DFT results

orthorhombic Si₂CO₆ [No. 21], external pressure of 5 GPa
functional: PBEsol
mean atomic volume: 11.3 A^3/atom

Pb2SeTe [R-3m], +1% biaxial strain in the (0001) plane
functional: PET-OMat-S (machine-learned potential)
mean atomic volume: 32.9 A^3/atom

CuPt-type GaInAs₂
functional: PBE
mean atomic volume: 26.7 A^3/atom

L10 NiFe [P4/mmm], +0.5% biaxial strain in the (001) plane
functional: PET-OMat-S (machine-learned potential)
mean atomic volume: 11.2 A^3/atom
experiment: unstrained NiFe (P4/mmm): volume = 11.49 Å³/atom (diffraction)

trigonal Ga₄Te₂SeS [No. 156]
functional: PBE+D3
mean atomic volume: 27.2 A^3/atom

tetragonal Mg₂HfSnO₆ [No. 123]
functional: PBE
mean atomic volume: 13.3 A^3/atom

hexagonal Au₃Sn [No. 187]
functional: LDA
mean atomic volume: 18.3 A^3/atom

CdZnF4 [Cmmm], at 12 GPa
functional: PET-MAD-S 1.6+D3(BJ) (machine-learned potential)
mean atomic volume: 12.0 A^3/atom

tetragonal Zn₂SSe [No. 115]
functional: PBE
mean atomic volume: 21.8 A^3/atom

orthorhombic TaNbAsP [No. 44]
functional: PET-OMat-S (machine-learned potential)
mean atomic volume: 16.9 A^3/atom

tetragonal HfZr₄O₁₀ [No. 139], (001)-plane biaxial strain: -0.75%
functional: SevenNet-l3i5+D3(BJ) (machine-learned potential)
mean atomic volume: 11.0 A^3/atom

cubic CuZr [No. 221], -0.8% axial strain in the [110] direction
functional: PBE
mean atomic volume: 17.5 A^3/atom